compound, symmetry, method, scattering efficiency of the strongest Raman line above 50 cm⁻¹ in HSE06 [10⁻⁹ per cm and steradian], "scattering efficiency of all the Raman lines above 50 cm⁻¹, longitudinal ones aside, in HSE06 [10⁻⁹ per cm and steradian]", "share of the strongest Raman line in the spectrum's area, in HSE06 [%]", "highest vibration at Γ, without the longitudinal shift, in HSE06 [cm⁻¹]", expt.
LaAlF6, R-3, HSE06, 22.2, 52.3, 42, 612, -
WS2, "P-62c, no. 190", HSE06+D3, 1358.9, 3302.5, 41, 472, "WS2 (P63/mmc): highest zone-centre phonon = 438 cm⁻¹ (at 300 K, by infrared reflectance, on a pressed pellet)"
Ca3Mg3Te2O12, Ia-3d, HSE06, 77.0, 222.3, 35, 818, -